First-principles data

- RbK3S2 (space group P-4m2): MACE-MPA-0 (machine-learned potential) (remark: without LO-TO splitting) highest zone-center phonon 169 cm-1
- MgZr3N (space group Pm-3m): SevenNet-0 (machine-learned potential) (remark: without LO-TO splitting) highest zone-center phonon 454 cm-1
- ZrTiTa4Mo6 (space group C2/m), external pressure of 5 GPa: EAM (force field) (remark: without LO-TO splitting) highest zone-center phonon 284 cm-1
- ZrPt3Si2 (space group P6/mmm): PET-OMat-S (machine-learned potential) (remark: without LO-TO splitting) highest zone-center phonon 404 cm-1
- RbCaSbI6 (space group P312), -0.75% biaxial strain in the (0001) plane: GGA-PBEsol (remark: without LO-TO splitting) highest zone-center phonon 192 cm-1
- Na2LiRhH6 (space group P-3m1), biaxially strained by -1.6% in the (0001) plane: GGA-PBEsol (remark: without LO-TO splitting) highest zone-center phonon 1896 cm-1
- Pb2HgSSe2 (space group P3m1): SevenNet-0 (machine-learned potential) (remark: without LO-TO splitting) highest zone-center phonon 214 cm-1
- PdO2 (space group P-3m1): HSE06+D3 (remark: without LO-TO splitting) highest zone-center phonon 625 cm-1
- CaNiSi (space group P4/nmm): GGA-PBEsol (remark: without LO-TO splitting) highest zone-center phonon 336 cm-1
- Ta2O5 (space group Cmmm), at 3 GPa: GGA-PBEsol (remark: without LO-TO splitting) highest zone-center phonon 877 cm-1
- AuIn (space group P63/mmc): r²SCAN (remark: without LO-TO splitting) highest zone-center phonon 148 cm-1
- Hf2N2Se (space group Immm): GGA-PBEsol (remark: without LO-TO splitting) highest zone-center phonon 676 cm-1
- TiSiC2 (space group P-4m2): DFT-LDA (remark: without LO-TO splitting) highest zone-center phonon 775 cm-1
- MgSc2In (space group P4/mmm): PET-OMat-S (machine-learned potential) (remark: without LO-TO splitting) highest zone-center phonon 257 cm-1
- SnCdS2 (space group R-3m), on the lattice of SnHgS2: HSE (remark: doubtful: it relaxed to a cell whose proportions differ from the given one's by over 8%; without LO-TO splitting) highest zone-center phonon 349 cm-1
- ZrTe (space group P-6m2), -0.75% uniaxial strain along [11-20]: GGA-PBEsol (remark: without LO-TO splitting) highest zone-center phonon 211 cm-1
- Cu2Al3 (space group P-3m1): DFT-LDA (remark: without LO-TO splitting) highest zone-center phonon 372 cm-1
- Ca3Li2Zn2P4 (space group P-3m1): r²SCAN (remark: without LO-TO splitting) highest zone-center phonon 511 cm-1
- InSiCN (space group P3m1): DFT-LDA (remark: without LO-TO splitting) highest zone-center phonon 819 cm-1
- In4BAs5 (space group I-4): r²SCAN (remark: without LO-TO splitting) highest zone-center phonon 532 cm-1
- AuAlS2 (space group P2/c), uniaxially strained by +2.25% along [001]: GGA-PBEsol (remark: without LO-TO splitting) highest zone-center phonon 437 cm-1
- Li3N (space group Pm-3m): HISS (remark: without LO-TO splitting) highest zone-center phonon 697 cm-1
- TaMoAsP (space group Imm2): PET-OMat-S (machine-learned potential) (remark: without LO-TO splitting) highest zone-center phonon 367 cm-1
- Zr6WPt (space group I4/mmm): HSE (remark: without LO-TO splitting) highest zone-center phonon 211 cm-1
- BaPdCdGa (space group R3m), uniaxially strained by -1% along [0001]: GGA-PBEsol (remark: without LO-TO splitting) highest zone-center phonon 172 cm-1
- Cs2KZrOH5 (space group I4mm): r²SCAN (remark: without LO-TO splitting) highest zone-center phonon 1460 cm-1
- Bi2Pd (space group I4/mmm): r²SCAN (remark: without LO-TO splitting) highest zone-center phonon 95 cm-1
- GaTe (space group R-3m), uniaxially strained by +1.5% along [11-20]: r2SCAN+D3(BJ) (remark: without LO-TO splitting) highest zone-center phonon 289 cm-1 [expt.: unstrained GaTe (C2/m): highest zone-centre phonon = 284 cm⁻¹ (Raman scattering)]
- CoPSe (space group P213), in the RhPSe lattice: GGA-PBEsol (remark: without LO-TO splitting) highest zone-center phonon 338 cm-1
- CaIrRhO6 (space group P312): MACE-MPA-0 (machine-learned potential) (remark: without LO-TO splitting) highest zone-center phonon 596 cm-1
- AcHgO6I (space group P312), biaxially strained by +3% in the (0001) plane: r²SCAN (remark: without LO-TO splitting) highest zone-center phonon 688 cm-1
- In2AlGaS4 (space group I-42m): PET-MAD-S 1.6 (machine-learned potential) (remark: without LO-TO splitting) highest zone-center phonon 473 cm-1